At the r2SCAN+D4 level, B4H4S6 (P-1) shows a calculated band gap of 2.72 eV.
According to r²SCAN, VZrSb (I4/mmm) has a calculated band gap of 0.00 eV.
At the HSE level, ordered Cs0.5Li0.5LuO2 (R-3m) shows a calculated band gap of 3.89 eV.
At the HSE level, Mg3Li2GeSi (R3m) shows a calculated band gap of 0.38 eV.
At the an optimally tuned hybrid with spin-orbit coupling level, Ta2SnO6 (C2/c) shows a calculated band gap of 3.79 eV.
According to r²SCAN, vacancy-ordered double perovskite cesium titanium(IV) chloride has a calculated band gap of 2.56 eV. When Cs2TiCl6 (Fm-3m) is measured, the optical gap is 2.54 eV (film, optical absorption onset).
According to HSE, uranyl dichloride (Pnma) has a calculated band gap of 3.45 eV.
At the HSE level, ScNa3I2Br4 (C2/c) shows a calculated band gap of 3.97 eV.
At the HSE level, Ag2PbO2 (C2/c) shows a calculated band gap of 2.25 eV.
At the r2SCAN+U level, FeMnSiO4 (Imma) shows a calculated band gap of 3.11 eV.
According to r²SCAN, Tc2TiO6 (P21/c) has a calculated band gap of 0.63 eV.
According to r²SCAN, CdRuZr2 (P4/mmm) has a calculated band gap of 0.00 eV.
According to r²SCAN, GdTl3O4 (R-3m) has a calculated band gap of 1.12 eV.
At the HSE level, BiAgSBr2 (Cmcm) shows a calculated band gap of 1.39 eV.
At the HSE level, Cs3P7 (P41) shows a calculated band gap of 2.99 eV.
According to GGA-PBE, elemental antimony (P4132) has a calculated band gap of 0.00 eV. When Sb (amorphous) is measured, the band gap is 0.1 eV.
At the r2SCANh level, CoCuO3 (R32) shows a calculated band gap of 1.39 eV.
At the HSE level, caesium tin bromide (P-1) shows a calculated band gap of 1.81 eV.
At the r²SCAN level, FeAsSe (Pmn21) shows a calculated band gap of 0.00 eV. Experiment gives FeAsSe (arsenopyrite type, P21/c) a band gap of 0.6 eV (ceramic, thermal gap, from resistivity at 600-900 K, resistivity vs temperature).
At the HSE level, YbScAs2 (R-3m) shows a calculated band gap of 0.00 eV.
According to PBE0, Li2MgC2O6 (P-3) has a calculated band gap of 7.36 eV.
According to HSE, HgAsP (R3) has a calculated band gap of 1.08 eV.
At the HSE level, K3Ra2BaSb3 (Imm2) shows a calculated band gap of 1.45 eV.
According to rev-vdW-DF2, ordered CsIn0.5Ga0.5Br3 (Fm-3m) has a calculated band gap of 0.77 eV.